Computed values

* hexagonal NiAg$_9$ (P$\bar{6}$m2, hexagonal): r2SCAN magnetic moment per atom 0.05 Bohr magnetons per atom
* hexagonal Zr$_6$AlSiC$_4$ (P$\bar{6}$m2, hexagonal): PBE N(E) within ~0.4 eV of E$_F$ 0.297 states/eV per atom
* cubic MoSi (P2$_1$3, cubic): SevenNet-0 (machine-learned potential) average volume per atom 14.6 Å³/atom
* α-CsPbI3 (Pm-3m), at 0.5 GPa: PBEsol average volume per atom 47.8 Å³/atom [experimental value: CsPbI3 (Pnma) at ambient pressure: volume = 44.51 Å³/atom (295 K, diffraction)]
* tetragonal ordered GaP$_{0.4}$As$_{0.6}$ (I$\bar{4}$m2, tetragonal): LDA unit-cell edge length a 3.909 angstrom, c-axis lattice parameter 27.57 angstrom, D$_{calc}$ 5.008 g/cc, mean nearest-neighbor separation 2.381 angstrom, shortest P–X distance (X in the first shell) 2.358 angstrom, longest P bond length in the first coordination shell 2.358 angstrom
* tetragonal V$_2$Al$_5$ (P4/mbm, tetragonal), (001) biaxial strain, ε = -0.5%: PBEsol calculated band-gap energy 0.00 eV
* inverse perovskite Ba$_3$PbO: MACE-MPA-0 (machine-learned potential) compression modulus 35 GPa
* trigonal BAlAsSb (P3m1, trigonal): SCAN direction-averaged hole mass m$_h$ (harmonic mean) 0.235 m_e